DFT results

Compound  Space group  System  lab value  Method  Result
TaV2O6  P1  -  -  HSE06, on the structure from r2SCAN+U  clamped-ion dielectric permittivity ε(∞) 5.08
ZnBeMn2Ga4Mo3O16  P3m1  -  -  HSE06  calculated band gap 2.3 eV
RbNbO3 (rubidium niobate)  P4mm  -  -  r2SCAN with independent particles and HSE06's gap, at long wavelengths  zero-frequency birefringence at the independent-particle level 0.113; static refractive index in the independent-particle approximation 2.17
alpha-germanium(II) sulfide  -  -  volume = 20.54 Å³/atom (diffraction)  r2SCAN+rVV10  cell volume per atom 21 Å³ per atom
PoO2 (polonium(IV) oxide)  P6_3/mmc  -  PoO2 (cubic, Fm-3m): formation enthalpy = -252 kJ/mol (298.15 K)  r2SCAN  formation energy -0.7 eV/atom
rock-salt titanium mononitride  Fm-3m  -  formation enthalpy = -338.1 kJ/mol, or -1.752 eV/atom (cubic, 298 K)  r2SCAN  formation energy -2.0 eV/atom
TiTa3Al3  P-6m2  -  -  r2SCAN  G-modulus 97 GPa; E 243 GPa
TlCu3S2  P-3m1  temperature: 900, bands: hse06, carriers: holes, doping: 19  -  phonons at Γ and the response to a field (r2SCAN)  DC dielectric constant specified in the AMSET settings 14.8; effective energy of the polar optical phonons 9 meV
La2NbRh3Be12  P6/mmm  -  -  r2SCAN  magnetic moment per atom 0.0 μB per atom
Hf3SiO8  I-42m  -  -  HSE06  calculated E_g^dir 6.57 eV
GaCrSe2  R-3m  (0001) surface  -  r2SCAN  surface energy 0.2 J m-2
Sc3SnB(210) slab  Pm-3m  -  -  PBEsol  surface energy 1.8 J m-2
RuPdAl2  P4/mmm  -  -  r2SCAN  cell volume per atom 14 Å³ per atom
Rb3TlNd4Te8  R-3m  temperature: 300, mass of: Tl, mass: 114.8  -  Boltzmann equation in r2SCAN+rVV10, with Tl's mass set to 114.8  κ_l,avg (300 K, BTE, r2SCAN, mass of one element modified) 1.13 W m-1 K-1; largest principal value of the r2SCAN BTE lattice thermal conductivity tensor at room temperature with the mass of one element artificially altered 1.20 W m-1 K-1; lowest directional κ_L at room temperature (r2SCAN, phonon BTE, mass of one element altered) 0.98 W m-1 K-1; ratio of κ_ph along the most conductive direction to that along the least conductive at room temperature with one element assigned a different mass (Boltzmann transport, r²SCAN meta-GGA) 1.22; direction-averaged κ_L at room temperature without isotope scattering (r2SCAN phonon BTE, modified atomic mass for one element) 1.14 W m-1 K-1; mean relative phonon linewidth at room temperature (BTE, r2SCAN, one element's mass changed) 2.93 %
AgThNSe  P4/nmm  -  -  TASK  calculated smallest vertical gap minus fundamental gap at the TASK level 0.00 eV
ZrMoN2(011) slab  Pnma  -  -  r2SCAN  surface energy 2.1 J m-2